PET-MAD-S 1.6 (machine-learned potential) gives In4PAs3 (space group Pmm2) (-1.2% biaxial strain in the (001) plane) an atomic volume of 27.4 Å3/atom.

PBE gives Al8C3N4 (space group R-3m, no. 166) (external pressure of 10 GPa) an atomic volume of 10.7 Å3/atom. When Al8C3N4 (R-3m) at ambient pressure is measured, the volume is 10.93 Å³/atom (diffraction).